compound & symmetry & system & theory & result & experiment \\
\hline
V & Im-3m, no. 229 & pressure: 7.5 GPa & GGA-PBE & calculated band gap E$_g$ 0.00 eV & V (Im-3m) at ambient pressure: band gap 0 eV (a metal, no gap) \\
ordered Mg$_{0.75}$Zn$_{0.25}$S & C2/m, no. 12 & - & r²SCAN & smallest first-neighbour distance of zinc 2.552 Å; longest Zn–neighbour distance in the first coordination sphere 2.570 Å & - \\
RbCsGeF$_6$ & P3m1, no. 156 & - & vdW-DF & average volume per atom 18.4 Å³/atom & - \\
FeTaP$_2$I$_2$ & P-6m2, no. 187 & +1.6% isotropic strain within the (0001) plane & PBE+D3(BJ) & average volume per atom 21.0 Å³/atom & - \\
AlBN$_2$ & P-62m, no. 189 & - & HSE06@PBE & calculated band gap E$_g$ 3.78 eV & - \\
MgGeN$_2$ & P3m1, no. 156 & - & r²SCAN & Hill-averaged shear modulus G$_H$ 78.94 GPa; Young's modulus E in the Hill approximation 200.3 GPa; stiffness matrix element C11 270.4 GPa; stiffness matrix element C12 98.81 GPa; stiffness matrix element C13 67.13 GPa & - \\
In3AlO6 & Cm & - & GGA-PBEsol & average volume per atom 12.4 Å³/atom & - \\
CuFeSeTe & Pmm2, no. 25 & - & DFT-LDA & average volume per atom 20.4 Å³/atom & - \\